Calculated properties

C15 V2Hf | optB88-vdW | bulk modulus 150 GPa [expt.: bulk modulus = 117 GPa (sound velocity)]
CeCoIn5 in P4/mmm | RPBE | V/N 24.1 A^3/atom [expt.: volume = 22.80 Å³/atom (diffraction)]
ThO2 in Fm-3m | AM05 | bulk modulus 198 GPa [expt.: bulk modulus = 195.3 GPa]
thallium sesquioxide in Ia-3 | revPBE | V/N 16.0 A^3/atom [expt.: volume = 14.61 Å³/atom (diffraction)]
chalcopyrite zinc germanium diarsenide, r2SCAN-optimized structure | QSGW | calculated band gap 1.29 eV [expt.: band gap = 1.15 eV]
cubic Laves phase Rh2Sm | AM05 | V/N 17.5 A^3/atom [expt.: volume = 17.86 Å³/atom (diffraction)]
hexagonal germanium oxide | revPBE | formation energy per atom -1.47 eV/atom [expt.: formation enthalpy = -557.82 kJ/mol (hexagonal, 298 K)]
SnP2S6 in R3, at the r2SCAN+rVV10 geometry | r²SCAN0 | calculated band gap 3.04 eV [expt.: band gap = 2.3 eV (layered rhombohedral R3, single crystal, UV-Vis-NIR transmission)]
rock salt lutetium mononitride | HSE | lattice parameter a 4.771 Å [expt.: a = 4.766 Å (rock-salt)]
CuSO4 in Pnma | HSE | formation energy per atom -1.21 eV/atom [expt.: formation enthalpy = -184.36 kcal/mol, or -1.3324 eV/atom (chalcocyanite)]
1T-platinum(IV) sulfide | HSEsol (remark: the highest of several in any direction) | longitudinal optical phonon frequency at the Γ point 355 cm-1
NaCl-type sodium bromide | PBE+D3 | lattice parameter a 5.897 Å [expt.: a = 5.977 Å (NaCl structure, 299 K)]